DFT results

crystal  space group  system  method  remark  result  measured
KZnMnF6  Imma  -  PBE+U  -  volume 15.9 Å³/atom  -
Fe2H3P3O9  P63/m  -  r2SCAN+rVV10  not the ground state  volume 11.7 Å³/atom  volume 12.07 Å³/atom (293 K, diffraction)
PdRuNi2Ge2Si2  Pm  P = 20 GPa  optB88-vdW  -  density of electronic states g(E) within roughly 0.4 eV on either side of the Fermi level 0.239 states/eV per atom  -
FeF2 (ferrous fluoride)  P42/mnm  under uniaxial strain of -1% in the [110] direction  PBEsol  not the ground state  unit-cell edge length a 4.968 Å; c 2.846 Å; mass density 4.438 g cm⁻³; mean nearest-neighbour distance 2.009 Å; min. Fe–1NN distance 2.002 Å; d_max from Fe to its first coordination shell 2.075 Å  unstrained FeF2 (rutile, P42/mnm): a = 4.69, c = 3.31 Å, density 4.28 g/cm³
ordered Ga0.625Al0.375As  P3m1  P3m1-ordered, unlike-pair fraction 25%  LDA  -  theoretical E_g (direct) 0.410 eV  -
Cs2SnGeBr3Cl3  Pmmm  (001) in-plane biaxial strain of +1.5%  PBEsol  doubtful  total energy per atom referenced to zero strain 2.433 meV per atom  -
4H-silicon carbide  -  P = 7.5 GPa  GFN1-xTB (tight binding)  -  lowest zone-center optical phonon frequency (negative if imaginary) 168.0 cm⁻¹  -
AuCu7O4  P2/m  -  MACE-MPA-0+D3(BJ) (machine-learned potential)  doubtful: it relaxed to a cell whose proportions differ from the given one's by over 8%  heat of formation -0.35 eV per atom  -
Nb2CSi  R-3m  -  PET-OMAD-S (machine-learned potential)  -  lowest zone-center optical phonon frequency (negative if imaginary) 150.3 cm⁻¹  -
TaIrNi  Pnma  at the lattice parameters of TaIrSi  PBEsol  -  mean nearest-neighbour distance 2.446 Å; avg. NN distance at the Ni site (9 neighbors) 2.567 Å  -
In2GaP3  Imm2  under uniaxial strain of -2.4% in the [001] direction  HSE06@PBE  -  theoretical E_g (direct) 1.565 eV  -
BaAl2HfO6  P4/mmm  -  r2SCAN+rVV10  doubtful: it includes the strain energy of another functional's geometry  heat of formation -3.22 eV per atom  -
PtCoGeSi  Pmn21  -  PBEsol  -  heat of formation -0.53 eV per atom  -
Zn5S3Te2  R3m  -  PBE  -  theoretical E_g (direct) 0.247 eV  -
PbFCl-type zirconium oxysulfide  -  ε_biax = +1.5% in the (001) plane, all other strains zero  PBE  -  electron effective mass m* 0.46 m₀  -
Ti2NO  R-3m  at the lattice parameters of Zr2NO  r2SCAN  -  density of electronic states g(E) within roughly 0.2 eV on either side of the Fermi level 0.482 states/eV per atom; average v_F 3.815 10⁵ m/s  -